DFT results

trigonal Cd₂SSe (space group P3m1), ε_biax = +1.5% in the (112̄0) plane | Stillinger-Weber (force field) (remark: without LO-TO splitting) | top optical phonon 358 cm⁻¹
monoclinic Y₃AlO₆ (space group Cm) | r2SCAN+D3(BJ)-ATM | computed smallest direct gap 4.111 eV
wurtzite InP (space group P63mc) | PET-OMat-S+D3(BJ) (machine-learned potential) | volume 26 Å³ per atom [lab value: InP (F-43m): volume 25.41 Å³/atom (diffraction)]
MgZnO2 (space group P-3m1), +2.4% uniaxial strain along [11-20] | LDA | mean electron mass 0.29 electron masses
monoclinic NaH₄BO₄ (space group P2₁/c) | PBE0@PBE | computed band gap 7.8 eV
trigonal ZrWMo₂N₄ (space group P3̄m1), ε_biax = +1.2% in the (0001) plane | PBE | lattice constant a 2.941 Å | lattice constant c 11.53 Å | density 10.05 g/cm³ | mean distance to the nearest neighbour 2.197 Å | shortest distance from Mo to its first shell of neighbours 2.174 Å | longest distance from Mo to its first shell of neighbours 2.236 Å
tetragonal Zr₂NbN₃ (space group I4/mmm), uniaxial strain ∥ [001]: +1% | vdW-DF2 | density of states within about 0.2 eV of the Fermi level 0.410 states/eV per atom
Pb2ZrTiO6 (space group I4mm) | HSE06 | computed band gap 3.4 eV
tetragonal TaVC₂ (space group P4/mmm) | PBE (remark: without LO-TO splitting) | top optical phonon 675 cm⁻¹
tetragonal WRuAl₃ (space group I4mm) | rev-vdW-DF2 | density of states within about 0.2 eV of the Fermi level 0.759 states/eV per atom
cubic SrZrO₃ (space group Pm3̄m) | PBEsol | volume 14 Å³ per atom [lab value: SrZrO3 (Pnma): volume 13.79 Å³/atom (diffraction)]
Hf2ZrWC4 (space group C2/m) | LDA | density of states within about 0.2 eV of the Fermi level 0.306 states/eV per atom
tetragonal ZrAlC₂ (space group P4/mmm) | PET-OMat-S (machine-learned potential) | lowest optical phonon at the zone centre (negative if imaginary) 184.4 cm⁻¹
YLuSe2F2 (space group R-3m) | PBE | mean electron mass 0.52 electron masses
24R-SiC (space group R3m), uniaxial strain ∥ [11̄00]: +1.2% | PET-OMAD-S+D3(BJ) (machine-learned potential) | volume 10 Å³ per atom [lab value: unstrained SiC (24-layer polytype, R3m): volume 10.37 Å³/atom (diffraction)]
tetragonal TbFe₄Ni₆Si₂ (space group P4/nmm) | PBE | lattice constant a 8.233 Å | lattice constant c 4.727 Å
monoclinic Ta₅NbV₂C₈ (space group P2/m) | PET-MAD-S 1.6 (machine-learned potential) | energy of formation -0.7 eV per atom
wurtzite MgO | HSE06 | computed band gap 5.0 eV [lab value: MgO (Fm-3m): band gap 7.83 eV]
AlBN2 (space group P3m1), -3% biaxial strain in the (0001) plane, other dimensions held | PBEsol (remark: without LO-TO splitting) | top optical phonon 1183 cm⁻¹
trigonal CdHgTe₂ (space group P3m1), pressure: 2 GPa | PBEsol | lattice constant a 4.528 Å | lattice constant c 7.431 Å | density 7.151 g/cm³ | mean distance to the nearest neighbour 2.776 Å | shortest distance from Hg to its first shell of neighbours 2.780 Å | longest distance from Hg to its first shell of neighbours 2.784 Å
hexagonal Ga₂SeS (space group P6₃mc), ε_biax = -1.5% in the (0001) plane | HSE06@PBE | computed band gap 2.2 eV
monoclinic CoV₂O₃F₆ (space group C2) | r2SCAN | net moment 0.4 μB per atom
Co2Pd2SiGe (space group P3m1), -1.5% uniaxial strain along [0001] | PBEsol | mean transverse strain 0.447 %
tetrataenite (NiFe), under uniaxial strain of +1.6% in the [001] direction, other dimensions fixed | EAM (force field) (remark: without LO-TO splitting) | top optical phonon 283 cm⁻¹
orthorhombic VSeO₅ (space group Pnma) | r2SCAN | net moment 0.1 μB per atom
WTe2, sheet, -1.5% uniaxial strain along a shortest lattice vector | HSE06@PBE (remark: doubtful: the step to a band edge, which was taken from another method's bands, may not hold here) | computed band gap 1.7 eV
monoclinic Li₆SiMoO₈ (space group Pm) | PBE0@PBE | computed smallest direct gap 5.420 eV
Sn2TeO5 (space group C2/c) | PBEsol | mean distance from the Sn site to its 7 nearest neighbours 2.623 Å
hexagonal CsAuO₂ (space group P6₃/mmc) | MACE-MPA-0 (machine-learned potential) | energy of formation -0.5 eV per atom
orthorhombic HfZr₃Ti₂N₆ (space group Amm2), ε_biax = -3% in the (001) plane | r2SCAN | longest distance from N to its first shell of neighbours 2.420 Å | strain normal to the (001) plane 1.642 %
trigonal W₄Se₅Te₃ (space group P3m1) | PET-MAD-S 1.6+D3(BJ) (machine-learned potential) (remark: without LO-TO splitting) | top optical phonon 305 cm⁻¹
Pt4Pd (space group R-3m), -0.8% biaxial strain in the (0001) plane | PET-MAD-S 1.6 (machine-learned potential) | volume 15 Å³ per atom